According to r2SCAN+rVV10, HgIn2SnI4 [C2/m] has a computed least direct gap of 1.24 eV and a computed band gap with spin-orbit coupling of 0.94 eV. According to hybrid DFT (HSE06), C8H22I6N2Sn2 [C2/c] has a computed least direct gap of 3.09 eV, a computed band gap with spin-orbit coupling of 2.83 eV and a computed least direct gap with spin-orbit coupling of 2.94 eV. According to hybrid DFT (HSE06), Hg<sub>2</sub>SBrCl [C2/m] has a computed least direct gap of 2.82 eV, a computed band gap with spin-orbit coupling of 2.56 eV and a computed least direct gap with spin-orbit coupling of 2.82 eV. At the hybrid DFT (HSE06) level, CsAu<sub>2</sub>PS<sub>4</sub> [I222] shows a computed least direct gap of 2.77 eV, a computed band gap with spin-orbit coupling of 2.54 eV and a computed least direct gap with spin-orbit coupling of 2.62 eV. At the hybrid DFT (HSE06) level, NaMg3Al6Si6O18(BO3)3(OH)4 [R3m] shows a computed least direct gap of 7.01 eV and a computed band gap with spin-orbit coupling of 6.80 eV. At the hybrid DFT (HSE06) level, Rb<sub>3</sub>Ca<sub>2</sub>PbF<sub>9</sub> [P-3m1] shows a computed least direct gap of 6.48 eV, a computed band gap with spin-orbit coupling of 5.88 eV and a computed least direct gap with spin-orbit coupling of 5.96 eV. According to hybrid DFT (HSE06), Ag3CuS2 [P1] has a computed least direct gap of 2.03 eV and a computed band gap with spin-orbit coupling of 1.47 eV. Experimentally, Ag3CuS2 (I41/amd) has an optical gap of 1.05 eV (at room temperature, by diffuse reflectance, on a powder). Experimentally, Ag3CuS2 (tetragonal, I41/amd) has a band gap of 1.05 eV (298 K, direct, approximate value). At the hybrid DFT (HSE06) level, EuAg<sub>2</sub>Te<sub>2</sub> [P-3m1] shows a computed least direct gap of 1.38 eV. According to hybrid DFT (HSE06), Rb<sub>3</sub>HgMn<sub>2</sub>Cl<sub>9</sub> [P-3m1] has a computed least direct gap of 2.85 eV and a computed band gap with spin-orbit coupling of 2.78 eV. At the hybrid DFT (HSE06) level, Cu<sub>3</sub>Fe<sub>4</sub>(PO<sub>4</sub>)<sub>6</sub> [P-1] shows a computed least direct gap of 3.54 eV. At the hybrid DFT (HSE06) level, PbGe<sub>2</sub>Br<sub>6</sub> [C2/m] shows a computed least direct gap of 3.04 eV, a computed band gap with spin-orbit coupling of 2.84 eV and a computed least direct gap with spin-orbit coupling of 2.85 eV. At the hybrid DFT (HSE06) level, Y<sub>2</sub>O<sub>2</sub>IBr [P4mm] shows a computed least direct gap of 4.77 eV, a computed band gap with spin-orbit coupling of 4.41 eV and a computed least direct gap with spin-orbit coupling of 4.42 eV. According to r2SCAN+rVV10, K6AlBi3 [P21/m] has a computed least direct gap of 0.37 eV and a computed band gap with spin-orbit coupling of 0.14 eV. According to r2SCAN+rVV10, KPbPuCl6 [P42nm] has a computed least direct gap of 1.13 eV and a computed band gap with spin-orbit coupling of 0.91 eV. At the r2SCAN+rVV10 level, KHC<sub>2</sub>O<sub>4</sub> [P2<sub>1</sub>/c] shows a computed least direct gap of 3.41 eV. According to hybrid DFT (HSE06), Nd<sub>3</sub>Si<sub>2</sub>S<sub>8</sub>I [C2/c] (remark: 4f levels left out) has a computed least direct gap of 3.52 eV, a computed band gap with spin-orbit coupling of 3.42 eV and a computed least direct gap with spin-orbit coupling of 3.44 eV. According to hybrid DFT (HSE06), MgTeCl<sub>6</sub> [C2/m] has a computed least direct gap of 3.69 eV, a computed band gap with spin-orbit coupling of 3.10 eV and a computed least direct gap with spin-orbit coupling of 3.36 eV. At the hybrid DFT (HSE06) level, Ta<sub>9</sub>O<sub>21</sub>(AsO<sub>4</sub>) [I-4] shows a computed least direct gap of 4.40 eV, a computed band gap with spin-orbit coupling of 4.35 eV and a computed least direct gap with spin-orbit coupling of 4.37 eV. At the r2SCAN+rVV10 level, ZnGe<sub>2</sub>Br<sub>6</sub> [C2/c] shows a computed least direct gap of 2.46 eV. At the hybrid DFT (HSE06) level, AlCr<sub>2</sub>VO<sub>6</sub> [R3] shows a computed least direct gap of 3.14 eV. According to GW (G0W0 from HSE06), rhombohedral Sb<sub>2</sub>Se<sub>3</sub> has a computed least direct gap of 0.42 eV, a quasiparticle weight at valence top of 0.76, a quasiparticle weight at conduction bottom of 0.78, a computed band gap with spin-orbit coupling of 0.30 eV and a computed least direct gap with spin-orbit coupling of 0.30 eV. In experiments on Sb2Se3 (Pnma), the smallest direct gap is 1.22 eV. In experiments on Sb2Se3 (phase not stated), the band gap is 1.18 eV (direct). According to hybrid DFT (HSE06), Sr<sub>5</sub>Ca<sub>3</sub>Mn<sub>5</sub>Ti<sub>3</sub>O<sub>24</sub> [P1] has a computed least direct gap of 2.07 eV. According to hybrid DFT (HSE06), CaSn(AsO<sub>4</sub>)<sub>2</sub> [C2/m] has a computed least direct gap of 4.42 eV, a computed band gap with spin-orbit coupling of 4.32 eV and a computed least direct gap with spin-orbit coupling of 4.42 eV. At the hybrid DFT (HSE06) level, Zr<sub>2</sub>(PO<sub>4</sub>)<sub>2</sub>(SO<sub>4</sub>) [Cc] shows a computed least direct gap of 6.21 eV and a computed band gap with spin-orbit coupling of 6.15 eV.